First-principles data

DFT (LDA) gives substitutional zinc on the titanium site (6-fold site) in α-Ti3C2Si (1 of 24 replaced) (remark: doubtful: it includes the strain energy of another functional's geometry) a ΔE_sub of 5.56 eV.
SCAN+rVV10 gives RbLaS2 [R-3m] a theoretical bandgap of 2.97 eV. In the lab, RbLaS2 (R-3m) shows a band gap of 3.84 eV (doped, band edge in photoluminescence excitation).
DFT-r2SCAN predicts that Pb6S2SeTe3 [C2/m] has a lattice parameter a of 7.701 angstrom, a unit-cell edge length b of 13.34 angstrom and a unit cell dimension c of 7.691 angstrom.
DFT-HSE06 gives CuYSrSe3 [P2_1/m] a theoretical bandgap of 1.61 eV.
DFT-r2SCAN predicts that the (11-20) face of TlKO2 [R-3m] (thickness t = 8.6 Å) has an electron affinity of 3.21 eV.
r2SCAN+D3(BJ)-ATM predicts that the (110) face of AlAu3Pd [C2/m] (thickness t = 11.4 Å) has a DOS within ~0.2 eV of EF of 0.297 states/eV per atom.
DFT-PBEsol predicts that neutral gallium on the rhodium site in GaRh4LiO8 [F-43m] (56-atom supercell) has a theoretical largest energy gap near the Fermi level of 0.626 eV and a theoretical E_gap (HOMO-LUMO) of 0.626 eV.
optB88-vdW predicts that a neutral silver vacancy in a sheet of AgBrCl (36-atom host supercell, chemical potentials taken from the elemental phases) (remark: doubtful: it includes the strain energy of another functional's geometry) has a defect formation enthalpy ΔHf of 1.79 eV.
DFT-PBEsol gives a neutral Ga-on-Ca antisite (14-fold site) in Ca5MgGa2 [Fmmm] (32-atom cell, from the pure elements) a defect formation enthalpy ΔHf of 0.10 eV.
DFT-r2SCAN predicts that the (111) face of Ni8N [Fm-3m] (thickness t = 4.1 Å) (remark: doubtful) has a magnetization M of 0.40 Bohr magnetons per atom.
DFT-PBEsol predicts that ZnPt2MgSr [I-4m2] (remark: without LO-TO splitting) has a highest Γ-point phonon frequency of 285 cm^-1.
rVV10 predicts that an ultrathin sheet of SnHfS4 [Pmc2_1] (2-layer) (remark: doubtful: the gap is so narrow that the bands may be inverted) has a harmonic mean of the directional hole effective masses of 0.319 m₀.